compound	space group	case	method	remark	result	experiment
chromium(III) sulphate	R$\bar{3}$	-	r²SCAN+D3	D3 may have made this false	E$_{form}$ -1.75 eV per atom	formation enthalpy -3025 kJ/mol (298 K)
gamma-cuprous iodide	-	-	BLYP	-	total (electronic + ionic) dielectric constant 9.4	static permittivity 6.5 (experimental value quoted from Hanson et al.)
ZnSeO3	Pbca	-	PBE0	-	E$_{form}$ -1.13 eV per atom	ZnSeO3 (phase not stated): formation enthalpy -155.9 kcal/mol (298 K)
Bi4Ge3O12	I-43d	-	HSEsol	-	average volume per atom 15.1 A^3/atom	volume 15.34 Å³/atom (diffraction)
alpha-titanium	-	-	HSE06+D3	-	isotropic modulus of rigidity 78.3 GPa; Young's modulus (isotropic average) 198 GPa; ν (polycrystalline) 0.264; C11 246 GPa; C12 92.8 GPa; C13 84.2 GPa	shear modulus 45 GPa (298 K, annealed), Young's modulus 116 GPa (hcp, 293 K), Poisson's ratio 0.34 (>99% purity), C11 162.4 GPa (single crystal, 300 K), C12 92 GPa (hcp, single crystal, 298 K), C13 66 GPa (α (hcp), single crystal, 298 K)
BaV$_2$O$_6$·H$_2$O	P2$_1$2$_1$2$_1$	r2SCAN-optimized structure	HISS	-	calculated E$_g$ (direct) 5.49 eV	-
hexagonal vanadium disilicide	-	-	revTPSS	-	total magnetic moment per atom 0.00 Bohr magnetons per atom	-
trirutile-type nickel tantalate	-	-	vdW-DF3-opt2	-	E$_{form}$ -2.54 eV per atom	-